First-principles data

- Ga2PAs (P3m1): PBE+D3 atomic volume 22.2 Å³/atom
- orthorhombic Mg4SSeTe2 (#25): PBEsol atomic volume 28.5 Å³/atom
- trigonal Hf2V (#164): PBEsol atomic volume 19.2 Å³/atom
- orthorhombic Co3PdB2 (#42), ferromagnetic (100) planes stacked antiferromagnetically: PBEsol atomic volume 9.2 Å³/atom
- tetragonal CdZnSeTe (#119): PBE atomic volume 29.7 Å³/atom
- monoclinic Ga5AlBi6 (#8): PBE atomic volume 33.5 Å³/atom
- tetragonal Li5Ni2O2F5 (#139): PBE+U atomic volume 8.8 Å³/atom
- trigonal MgCd2SeTe2 (#156): PET-MAD-S 1.6 (machine-learned potential) atomic volume 32.4 Å³/atom
- monoclinic ZrPt3S4Se4 (#10): rVV10 atomic volume 21.7 Å³/atom
- rhombohedral Li2Zn2NP (#160): SevenNet-0 (machine-learned potential) atomic volume 13.0 Å³/atom
- orthorhombic HGaO2 (#58): r2SCAN atomic volume 7.7 Å³/atom; vs experiment: HGaO2 (Pnma): volume 8.21 Å³/atom (303 K, diffraction)
- cubic V6AlP (#200): SevenNet-l3i5 (machine-learned potential) atomic volume 13.0 Å³/atom